| Compound | Space group | Case | Theory | Remark | Result | observed |
|---|---|---|---|---|---|---|
| SnGeO4 | Cmmm | - | DFT-PBEsol | - | lowest optical phonon at the zone centre (negative if imaginary) 114.0 cm⁻¹ | - |
| NbZr$_2$SiO$_8$ | P$\bar{4}$m2 | - | MACE-MPA-0 (machine-learned potential) | - | lowest optical phonon at the zone centre (negative if imaginary) -178.8 cm⁻¹ | - |
| Hg$_3$Bi$_2$ | P$\bar{3}$m1 | - | DFT-PBEsol | doubtful: it relaxed to a cell whose proportions differ from the given one's by over 8% | lowest optical phonon at the zone centre (negative if imaginary) 33.14 cm⁻¹ | - |
| Ca$_2$BiNbO$_6$ | Amm2 | - | SevenNet-0 (machine-learned potential) | - | lowest optical phonon at the zone centre (negative if imaginary) 49.76 cm⁻¹ | - |
| AcN | P6$_3$mc | (0001) biaxial strain, ε$_∥$ = +1.5%, ε$_⊥$ = 0 | PET-OMat-S (machine-learned potential) | - | lowest optical phonon at the zone centre (negative if imaginary) 63.77 cm⁻¹ | - |
| ordered Ta$_{0.875}$Nb$_{0.125}$C | C2/m | - | PET-OMat-S (machine-learned potential) | - | lowest optical phonon at the zone centre (negative if imaginary) 80.59 cm⁻¹ | - |
| L12 PtNi$_3$ | Pm$\bar{3}$m | under an applied pressure of 2 GPa | PET-OMat-S (machine-learned potential) | - | lowest optical phonon at the zone centre (negative if imaginary) 154.2 cm⁻¹ | - |
| NbPt$_2$ | Immm | in the VPt$_2$ lattice | DFT-PBEsol | - | lowest optical phonon at the zone centre (negative if imaginary) 134.9 cm⁻¹ | - |
| tetragonal BaTiO$_3$ | P4mm | - | DFT-PBEsol | - | lowest optical phonon at the zone centre (negative if imaginary) -107.8 cm⁻¹; mean electronic relative permittivity 6.284; long-wavelength refractive index (mean over directions) 2.507; birefringence (extraordinary less ordinary index) -0.133 | electronic permittivity 5.3 (tetragonal perovskite, single crystal, ellipsometry), refractive index 2.4 (average index), size of the birefringence 0.073 (tetragonal, single crystal, 293 K, average of four crystals, optically negative) |
| TiN | - | -0.75% biaxial strain parallel to (001) | MEAM (force field) | - | lowest optical phonon at the zone centre (negative if imaginary) 453.1 cm⁻¹ | - |
| ordered InSe$_{0.5}$S$_{0.5}$ | - | ultrathin sheet, biaxial in-plane strain ε = -2% | SevenNet-0 (machine-learned potential) | - | lowest optical phonon at the zone centre (negative if imaginary) 31.06 cm⁻¹ | - |
| HfZrO4 | P-4m2 | +1.5% shear strain between [001] and [110] | DFT-PBEsol | - | lowest optical phonon at the zone centre (negative if imaginary) 98.91 cm⁻¹ | - |
| B$_3$NP$_2$ | Imm2 | +3% biaxial strain parallel to (100) | DFT-PBEsol | - | lowest optical phonon at the zone centre (negative if imaginary) 291.6 cm⁻¹ | - |
| CdS | P63mc | - | DFT-PBE | - | lowest optical phonon at the zone centre (negative if imaginary) 20.59 cm⁻¹ | - |
| ordered Bi$_2$SbTe$_{2.5}$Se$_{0.5}$ | P3m1 | - | SevenNet-0+D3(BJ) (machine-learned potential) | - | lowest optical phonon at the zone centre (negative if imaginary) 16.41 cm⁻¹ | - |
| rock-salt ZrN | Fm-3m | +2% biaxial strain in the (001) plane, other dimensions held | DFT-PBEsol | - | lowest optical phonon at the zone centre (negative if imaginary) 445.1 cm⁻¹ | - |